Cs2AgFeF6 in #225 (transition: Néel) was studied in r2SCAN+U fit to orders, Monte Carlo, where its T_N (fit to magnetic configurations) equals 4 K.
KTaS3 in #33 was studied in r2SCAN+rVV10, where its formation energy equals -1.29 eV atom⁻¹.
AgPbO3 in Im-3 was studied in r2SCAN, where its formation energy equals -0.60 eV atom⁻¹.
Within r2SCAN, CoNiSn in P63/mmc is found to have a formation energy of 0.02 eV atom⁻¹.
CsMgInBi2 in #119 was studied in r2SCAN+rVV10, where its bulk modulus K equals 23 GPa.
Mg2Ti2NbN5 in #88 (no spin) was studied in r2SCAN, where its formation energy equals -1.52 eV atom⁻¹.
Within PBEsol+DMFT at 600 K, paramagnetic, LiNi2O4 spinel (double counting: following, kelvin: 600) is found to have a paramagnetic DMFT band gap of 0.0 eV, a correlation-induced mass enhancement calculated with DMFT of 1.7, a linear specific-heat coefficient γ (DMFT, per f.u.) of 35.3 mJ/(mol K²), a max. long-lived local moment mz (DMFT, PM phase) of 0.5 μB and a largest instantaneous local magnetic moment along one axis from DMFT of 1.27 μB.
Cs2TlBiF6 in Fm-3m was studied in HSE06, where its formation energy equals -2.47 eV atom⁻¹.
Within r2SCAN+rVV10, Cs2TlInCl6 in #225 is found to have a V/N of 33.1 A^3/atom.
Within GW (G0W0 from r2SCAN), LuOCl in #186 is found to have a computed E_gap of 6.98 eV.
Within the RPA on formation and cohesion (on PBEsol's orbitals), Zn2SnS4 in I-42m (remark: from white Sn) is found to have a formation energy in the random phase approximation of -0.75 eV atom⁻¹.
Na2TlIn3 in #166 was studied in r2SCAN, where its D_calc equals 5.86 g/cm3, its cohesive energy equals 2.03 eV atom⁻¹ and its density of states at the Fermi level equals 0.42 per eV per atom.
Li4CdO3 in #166 was studied in r2SCAN, where its V/N equals 9.3 A^3/atom.
Within HSE06, LiBe(SO4)F in #9 is found to have a computed E_gap of 8.49 eV.
LaCo8Si5 in #140 was studied in r2SCAN, where its maximum local magnetic moment equals 1.63 μB, its volume magnetization μ0M equals 0.60 T and its absolute value of the spin polarization at EF equals 70 %.
Within r2SCAN, BaGeN2 in #122 is found to have a D_calc of 6.26 g/cm3, an E_hull (compound itself excluded from the hull) of 60 meV/atom and a cohesive energy of 4.50 eV atom⁻¹.
Within PBE, CaCu2O2 in #141 is found to have a formation energy of -1.38 eV atom⁻¹.
rock-salt CsH in Fm-3m was studied in PBE, where its computed smallest direct gap equals 2.36 eV. When it is measured, the band gap is 4.4 eV (at zero pressure).
Au2GaBS4 in I222 was studied in r2SCAN, where its formation energy equals -0.41 eV atom⁻¹.
Within r2SCAN, KMgBr3 in #160 is found to have a magnetization M of 0.00 μB/atom.
Within PBE, CuAu-type NiPt is found to have a maximum local magnetic moment of 0.76 μB, a volume magnetization μ0M of 0.47 T, an absolute value of the spin polarization at EF of 64 % and an energy by which FM order is favored over the best competing order of 25 meV per magnetic atom. Experimentally, Ni0.5Pt0.5 (alloy, Fm-3m) has an ordered moment of 0.28 μB (for Ni, magnetic diffuse neutron scattering). Experimentally, NiPt (disordered, Fm-3m) has a saturation moment per atom of 0.25 μB (disordered, vibrating sample magnetometer).
Na2ZrGe2O7 in #15 was studied in r2SCAN, where its D_calc equals 4.22 g/cm3, its E_hull (compound itself excluded from the hull) equals -3 meV/atom and its cohesive energy equals 5.34 eV atom⁻¹.
Within HSE06, tetragonal ZrO2 is found to have a V/N of 11.2 A^3/atom. In experiments on ZrO2 (P42/nmc), the volume is 11.16 Å³/atom (diffraction).
Within r2SCAN+rVV10, Hf3GeN in #63 is found to have a D_calc of 12.93 g/cm3, an E_hull (compound itself excluded from the hull) of -18 meV/atom, a cohesive energy of 7.05 eV atom⁻¹ and a density of states at the Fermi level of 0.40 per eV per atom.